Calculated properties

crystal  space group  system  method  work function [eV]  measured
WTe₂  -  nanosheet  revPBE  4.26  -
(11-20) Li3N-type Na₃N surface  -  8.9 Å thick layer  RPBE+D3  2.17  -
(001) α-ZrSi surface  #62  5.3 Å thick layer  r²SCAN+rVV10  4.03  -
(100) Al₄Sr surface  #139  4.5 Å thick layer  PBE  3.73  Al4Sr (body-centred tetragonal, I4/mmm): work function = 3.05 eV (film, (001) face, UPS secondary electron cutoff)
Cu  -  thin film exposing the (001) face, thickness of about 11 Å, with substitution of the outermost Cu by Pd  PBE  5.13  -
(001) Ni₃Co₂ surface  #71  6.1 Å thick layer  LDA  4.26  -
Mo  -  thin film exposing the (111) face, slab thickness of about 8 Å  PBEsol  4.11  -
BP  -  thin film exposing the (110) face, thickness of about 10 Å, with substitution of the outermost P by Sb  WC  4.07  -